First-principles data

orthorhombic SnPb3S4 [No. 65], at 4 GPa by CHGNet 0.3.0 (machine-learned potential) -> volume per atom 24.4 Å³/atom
monoclinic InGa3Al2N6 [No. 8], +2% biaxial strain in the (001) plane, other dimensions held by r²SCAN (remark: doubtful) -> hole conductivity effective mass (directional harmonic mean) 0.621 m0
tetragonal Fe2Si3 [No. 116], +1.5% uniaxial strain along [100], other dimensions held by GGA-PBEsol -> theoretical minimum direct band gap 0.201 eV
hexagonal PtPb [No. 194] by GGA-PBE -> volume per atom 23.2 Å³/atom [measured: volume = 21.49 Å³/atom (diffraction)]
TaVSe5 [I4mm], at 1.5 GPa by GGA-PBEsol -> density of states within about 0.2 eV of the Fermi energy 0.645 states/eV per atom
tetragonal perovskite BaTiO3, +2% biaxial strain in the (110) plane by GGA-PBEsol -> energy relative to the unstrained structure 7.915 meV/atom, mean in-plane normal stress in the tension-positive convention 5.122 GPa
hexagonal VMoS2Se2 [No. 187], at 3 GPa by PBE+D3(BJ) -> volume per atom 17.3 Å³/atom
triclinic Y2Ga2AlInN6 [No. 1], +1.5% uniaxial strain along [001] by HSE06@PBE -> theoretical minimum direct band gap 3.511 eV
orthorhombic Ba2InNbO6 [No. 38] by GGA-PBE -> enthalpy of formation -2.57 eV atom⁻¹
TiWSe5 [Pmn21], at 2.5 GPa by HSE -> theoretical minimum direct band gap 1.219 eV
monoclinic Pd2TeSe3 [No. 4], -1% uniaxial strain along [001] by GGA-PBEsol -> density of states within about 0.4 eV of the Fermi energy 0.561 states/eV per atom, energy relative to the unstrained structure 0.433 meV/atom, uniaxial normal stress (compression negative) -0.688 GPa
tetragonal PrCo9Ge2 [No. 141] by GGA-PBE -> a 9.855 Å, c-axis lattice parameter 6.417 Å
HfVSe2Te2, ultrathin sheet, -2% uniaxial strain along a shortest lattice vector by GGA-PBEsol -> density of states within about 0.2 eV of the Fermi energy 0.505 states/eV per atom, spin polarization near the Fermi level 62.78 %, maximum site-projected spin moment 1.421 Bohr magnetons
CsCl-type CoSi, +3.6% biaxial strain in the (111) plane, other dimensions held by PET-OMat-S (machine-learned potential) (remark: without LO-TO splitting) -> maximum zone-center phonon frequency (no LO-TO splitting) 265 cm-1 [measured: unstrained CoSi (B20 cubic, P213): highest zone-centre phonon = 423.4 cm⁻¹ (single crystal, 40 K, inelastic neutron scattering)]
cubic HfW [No. 221] by GGA-PBE (remark: doubtful: it includes the strain energy of another functional's geometry) -> enthalpy of formation 0.22 eV atom⁻¹
cubic LiPd2Sn [No. 225] by r²SCAN -> density of states within about 0.2 eV of the Fermi energy 0.375 states/eV per atom, Fermi velocity averaged over the Fermi surface 9.269 10⁵ m/s, Voigt–Reuss–Hill shear modulus 25.73 GPa, Hill Young's modulus E_H 72.00 GPa, C11 127.6 GPa, C12 115.1 GPa
monoclinic Al6P2As3Sb [No. 8], +1.6% uniaxial strain along [001] by r²SCAN -> hole conductivity effective mass (directional harmonic mean) 0.321 m0, energy relative to the unstrained structure 2.691 meV/atom, uniaxial normal stress (compression negative) 2.330 GPa
orthorhombic TiSiO4 [No. 65] by WC -> CBM effective mass 0.82 m0
cubic KBiTi2O6 [No. 225] by PBE+SOC (remark: doubtful) -> CBM effective mass 0.34 m0
tetragonal YHfCu2Si4 [No. 99] by GGA-PBEsol -> D_calc 6.547 g cm⁻³, average distance from each atom to its closest neighbor 2.539 Å, a 3.721 Å, c-axis lattice parameter 9.284 Å, mean Hf-site bond distance (CN = 12) 2.804 Å
orthorhombic HfZr2TiO8 [No. 65], -2% biaxial strain in the (001) plane by GGA-PBE -> theoretical bandgap energy 2.53 eV
orthorhombic Cu2OBr2 [No. 47] by r2SCAN+D4 -> magnetic moment 0.25 Bohr magnetons per atom
β-LiAl [Fd-3m] by GGA-PBE -> a 6.355 Å, D_calc 1.756 g cm⁻³, average distance from each atom to its closest neighbor 2.752 Å, shortest bond length from Li to its first coordination sphere 2.752 Å, longest Li–X distance (X = first-shell neighbor) 2.752 Å [measured: a = 6.37 Å (δ, cubic), density = 1.725 g/cm³ (δ, cubic)]
CrB-type CaSi, at 4 GPa by GGA-PBEsol -> volume per atom 21.7 Å³/atom [measured: CaSi (Cmcm) at ambient pressure: volume = 24.22 Å³/atom (diffraction)]
MnB4 [Pnnm], spins ferromagnetic by GGA-PBEsol -> magnetic moment 0.11 Bohr magnetons per atom
monoclinic Ti7NbN8 [No. 12], +2% uniaxial strain along [100] by GGA-PBEsol -> volume per atom 9.5 Å³/atom
monoclinic AlTaO4 [No. 15], +0.75% biaxial strain in the (001) plane by GGA-PBEsol (remark: doubtful) -> CBM effective mass 2.72 m0
orthorhombic Sr2PbHfO6 [No. 25] by MACE-MPA-0 (machine-learned potential) -> enthalpy of formation -2.64 eV atom⁻¹
trigonal Pt2HgTe3 [No. 164], -3% biaxial strain in the (0001) plane, other dimensions held by r²SCAN -> average distance from each atom to its closest neighbor 2.656 Å, shortest bond length from Pt to its first coordination sphere 2.611 Å, longest Pt–X distance (X = first-shell neighbor) 2.847 Å
orthorhombic PdNiGeSi [No. 26] by DFT-LDA -> longest Si–X distance (X = first-shell neighbor) 2.422 Å
Pb2TiTaO6 [P4/mmm], -1% uniaxial strain along [100] by GGA-PBEsol (remark: doubtful) -> magnetic moment 0.05 Bohr magnetons per atom
trigonal CaMg2As2 [No. 164] by GGA-PBE -> theoretical bandgap energy 1.26 eV